ilmenite-type MnSnO3, -2.25% biaxial strain in (0001), no Poisson relaxation
functional: DFT (LDA)
highest spin moment of any atom: 4.703 μ_B

Ti9Nb in P-6m2
functional: PET-MAD-S 1.6 (machine-learned potential)
ΔE_f: 0.03 eV atom⁻¹

ferberite (FeWO4) in P2/c, spins alternating (001) planes
functional: DFT (r2SCAN)
remark: doubtful: the gap is so narrow that the bands may be crossed or inverted
theoretical smallest valence-to-conduction band gap at the same k-point: 0.279 eV

TaPtSe2Te2 in P2/m
functional: PBE+D3(BJ)
volume per atom: 24.5 A^3/atom

Ta5V3N8 in Fmm2
functional: MACE-MPA-0 (machine-learned potential)
G_Hill: 131.3 GPa
VRH-averaged elastic modulus E: 346.2 GPa
Poisson's ratio (Voigt–Reuss–Hill average): 0.319
aggregate compressional wave velocity V_P: 6.433 km s⁻¹
speed of sound (shear waves, polycrystal): 3.320 km s⁻¹
Debye temperature derived from elastic moduli: 510.4 K

Ta3Nb4VN8 in Cm, +2.4% (001) biaxial strain
functional: DFT (r2SCAN)
a-axis length: 16.62 Å
cell parameter along the b axis: 2.999 Å
c-axis lattice parameter: 7.572 Å
calculated density: 10.18 g/cm^3
nearest-neighbor distance averaged over all atoms: 2.197 Å
minimum first-shell distance around Ta: 2.193 Å

ordered In0.8Ga0.2Sb in R3m
functional: PET-MAD-S 1.6 (machine-learned potential)
ΔE_f: -0.23 eV atom⁻¹

ZrTe in P-6m2
functional: DFT (PBE)
mean carrier speed at the Fermi energy: 2.729 10⁵ m/s

KNbO3 in P4mm, -2.4% biaxial strain in the (001) plane
functional: DFT (r2SCAN)
remark: doubtful: it relaxed to a cell whose proportions differ from the given one's by over 8%
volume per atom: 12.9 A^3/atom
lab value: unstrained KNbO3 (P4mm): volume = 12.98 Å³/atom (diffraction)

GaAl3O6 in R3, +1.2% biaxial strain in the (0001) plane
functional: HSE06@PBE
theoretical smallest valence-to-conduction band gap at the same k-point: 6.013 eV
lab value: GaAl3O6 (alloy, R-3c): band gap = 7.88 eV (film, XPS energy-loss onset)

ordered Ge0.5Si0.5N in R3m, -2% (0001) biaxial strain
functional: PBE+D3(BJ)
volume per atom: 12.6 A^3/atom

NaAuClI in Pmm2
functional: PBE+D3(BJ)
theoretical smallest valence-to-conduction band gap at the same k-point: 1.258 eV

orthorhombic GeSe, uniaxial [001] strain of +0.75%
functional: LDA (VWN)
theoretical smallest valence-to-conduction band gap at the same k-point: 0.761 eV
lab value: unstrained GeSe (orthorhombic layered, Pnma): smallest direct gap = 1.21 eV (300 K, photoreflectance)

ScCu2GaO4 in P2/m
functional: DFT (PBE)
total (electronic + ionic) dielectric constant: 13.2

B4 ZnO, uniaxial [11-20] strain of -1%
functional: Tersoff (force field)
strain energy: 0.606 meV/atom
uniaxial normal stress (compression negative): -1.720 GPa

cubic RbZnF3
functional: r²SCAN+D4
remark: without LO-TO splitting
ω_max(Γ): 381 cm-1

rhodochrosite (MnCO3) in R-3c
functional: DFT (PBE)
remark: not the ground state
highest spin moment of any atom: 4.237 μ_B
lab value: ordered moment = 5 μB (calcite, for Mn)

MgCo4S6 in R-3
functional: DFT (PBE)
DOS near E_F (about ±0.4 eV): 0.540 states/eV per atom

ordered W0.5Mo0.5O3, 2D sheet, under an in-plane biaxial strain of +1.5%
functional: revTPSS
remark: doubtful
EA: 6.76 eV

GaAl2P3 in P3m1
functional: GW (G0W0 from PBE)
theoretical energy gap: 2.21 eV

Mg2In2O5 in C2/m
functional: DFT (PBE)
electron effective mass: 0.25 m_e

SrZrO3 in Pm-3m, under 12 GPa
functional: DFT (PBE)
bulk elastic modulus: 203 GPa
lab value: SrZrO3 (Pnma) at ambient pressure: bulk modulus = 157 GPa (powder, quoted from McKnight et al. and Knight and Bull)

SrAu2 in P6/mmm
functional: DFT (r2SCAN)
DOS near E_F (about ±0.2 eV): 0.301 states/eV per atom
mean carrier speed at the Fermi energy: 8.483 10⁵ m/s

cubic SrTiO3 in Pm-3m, +1% biaxial strain in the (001) plane
functional: DFT (r2SCAN)
volume per atom: 12.2 A^3/atom
lab value: unstrained SrTiO3 (Pm-3m): volume = 11.91 Å³/atom (diffraction)